r2SCAN gives CsBrF2 (Pnnm, orthorhombic) (at p = 4 GPa) (remark: without LO-TO splitting) a maximum zone-center phonon frequency (no LO-TO splitting) of 451 cm-1.
WC predicts that YAuAgIn (F-43m, cubic) (remark: without LO-TO splitting) has a maximum zone-center phonon frequency (no LO-TO splitting) of 162 cm-1.
PET-OMat-S (machine-learned potential) gives Ca3Cu2Zn2P4 (P-3m1, trigonal) (remark: without LO-TO splitting) a maximum zone-center phonon frequency (no LO-TO splitting) of 302 cm-1.
PBEsol predicts that MnCo4Ga3 (R-3m, rhombohedral) (-1.2% (0001) biaxial strain) (remark: without LO-TO splitting) has a maximum zone-center phonon frequency (no LO-TO splitting) of 283 cm-1.
PBEsol gives BaCrF6 (R-3m) (at 8 GPa) (remark: without LO-TO splitting) a maximum zone-center phonon frequency (no LO-TO splitting) of 647 cm-1.
HSE06+D3(BJ) predicts that BiSbAlS4Br (Cm, monoclinic) (-2.4% biaxial strain in (001), no Poisson relaxation) (remark: without LO-TO splitting) has a maximum zone-center phonon frequency (no LO-TO splitting) of 372 cm-1.
PBEsol predicts that YIn2AlN4 (I-4, tetragonal) (remark: without LO-TO splitting) has a maximum zone-center phonon frequency (no LO-TO splitting) of 632 cm-1.
PBEsol gives Ba2ScO3Cl (P4/nmm, tetragonal) (remark: without LO-TO splitting) a maximum zone-center phonon frequency (no LO-TO splitting) of 613 cm-1.
r2SCAN predicts that ordered Ga0.5Al0.5As (R3m, rhombohedral) (remark: without LO-TO splitting) has a maximum zone-center phonon frequency (no LO-TO splitting) of 379 cm-1.
r2SCAN predicts that Sr5MgO6 (C2/m, monoclinic) (remark: without LO-TO splitting) has a maximum zone-center phonon frequency (no LO-TO splitting) of 464 cm-1.
MACE-MPA-0 (machine-learned potential) gives CuHg2AlTe4 (Cm) (remark: without LO-TO splitting) a maximum zone-center phonon frequency (no LO-TO splitting) of 269 cm-1.
SevenNet-0 (machine-learned potential) predicts that Ag2MgGeSe2Te2 (C2, monoclinic) (in the unit cell of Ag2CdGeSe2Te2) (remark: without LO-TO splitting) has a maximum zone-center phonon frequency (no LO-TO splitting) of 236 cm-1.
r2SCAN gives rhombohedral KNbO3 (R3m) (remark: without LO-TO splitting) a maximum zone-center phonon frequency (no LO-TO splitting) of 591 cm-1. Experimentally, KNbO3 (R3m) has a highest zone-centre phonon of 600 cm⁻¹ (A1(TO) frequency).
PET-MAD-S 1.6 (machine-learned potential) gives ordered YTe0.5S0.5 (R3m, rhombohedral) (remark: without LO-TO splitting) a maximum zone-center phonon frequency (no LO-TO splitting) of 291 cm-1.
PBEsol gives KAg2PO3S (Cm, monoclinic) (remark: without LO-TO splitting) a maximum zone-center phonon frequency (no LO-TO splitting) of 1084 cm-1.
PBEsol predicts that Mg7S3SeTe3 (R3m, rhombohedral) (remark: without LO-TO splitting) has a maximum zone-center phonon frequency (no LO-TO splitting) of 380 cm-1.
PBEsol gives In3Al2As5 (R3m) (+1.5% uniaxial strain along [0001]) (remark: without LO-TO splitting) a maximum zone-center phonon frequency (no LO-TO splitting) of 351 cm-1.
HSE06+D3(BJ) gives CuO2F6 (P-1, triclinic) (at p = 1 GPa) (remark: without LO-TO splitting) a maximum zone-center phonon frequency (no LO-TO splitting) of 2022 cm-1.
WC gives RbAg2RhF6 (R-3, rhombohedral) (remark: without LO-TO splitting) a maximum zone-center phonon frequency (no LO-TO splitting) of 513 cm-1.
r2SCAN predicts that BaSr2Ca2O5 (C2/m) (remark: without LO-TO splitting) has a maximum zone-center phonon frequency (no LO-TO splitting) of 450 cm-1.
PBEsol gives ScNiAl (P63/mmc) (remark: without LO-TO splitting) a maximum zone-center phonon frequency (no LO-TO splitting) of 355 cm-1.
PBEsol gives HgInNO (Pmc21) (remark: without LO-TO splitting) a maximum zone-center phonon frequency (no LO-TO splitting) of 545 cm-1.
r2SCAN+rVV10 gives ZrPt2Se4Te2 (P-3m1, trigonal) (remark: without LO-TO splitting) a maximum zone-center phonon frequency (no LO-TO splitting) of 256 cm-1.
PET-OMat-S (machine-learned potential) gives MnAuNi (I4mm, tetragonal) (remark: not the ground state; without LO-TO splitting) a maximum zone-center phonon frequency (no LO-TO splitting) of 215 cm-1.
PET-OMat-S (machine-learned potential) predicts that Ca2RhPt3 (R-3m, rhombohedral) (+2.25% shear, axes [1-100] and [0001]) (remark: without LO-TO splitting) has a maximum zone-center phonon frequency (no LO-TO splitting) of 231 cm-1.
MACE-MPA-0 (machine-learned potential) predicts that CuGaO2 (Pna21) (remark: without LO-TO splitting) has a maximum zone-center phonon frequency (no LO-TO splitting) of 647 cm-1. In the lab, CuGaO2 (rhombohedral delafossite, R-3m) shows a highest zone-centre phonon of 729 cm⁻¹ (Raman spectroscopy).
PBEsol+D3 gives Na2SrSnCl6 (R3, rhombohedral) (remark: doubtful: it relaxed to a cell whose proportions differ from the given one's by over 8%; without LO-TO splitting) a maximum zone-center phonon frequency (no LO-TO splitting) of 227 cm-1.
rev-vdW-DF2 gives NbAuAl (P-6m2) (on the lattice of HfAuAl) (remark: without LO-TO splitting) a maximum zone-center phonon frequency (no LO-TO splitting) of 319 cm-1.
HISS gives SrAg5 (P6/mmm, hexagonal) (in the unit cell of SrMg5) (remark: without LO-TO splitting) a maximum zone-center phonon frequency (no LO-TO splitting) of 82 cm-1.
SevenNet-0 (machine-learned potential) predicts that LiPbCl3 (Pm, monoclinic) (remark: without LO-TO splitting) has a maximum zone-center phonon frequency (no LO-TO splitting) of 321 cm-1.
PET-OMAD-S (machine-learned potential) gives L12 TaRh3 (Pm-3m, cubic) (remark: without LO-TO splitting) a maximum zone-center phonon frequency (no LO-TO splitting) of 223 cm-1.
PET-MAD-S 1.6 (machine-learned potential) predicts that YPd (Cmcm, orthorhombic) (remark: without LO-TO splitting) has a maximum zone-center phonon frequency (no LO-TO splitting) of 167 cm-1.